Simulation summary

L-Mg2NF; PBEsol; mean atomic volume 11.0 A^3/atom [measured: volume 11.00 Å³/atom (diffraction)]
TiMo2Zr6N3 (space group C2/m); PBEsol; DOS within ~0.4 eV of EF 0.690 states/eV per atom; arithmetic mean of the Voigt and Reuss shear moduli 63.02 GPa; E_Hill 167.2 GPa; largest normal-mode wavenumber at the simulation cell's Brillouin-zone center 751.5 cm^-1; excess enthalpy over a mechanical mixture of Immm MoZr2N and Immm TiZr2N -19.98 meV per atom; VRH Poisson's ratio 0.327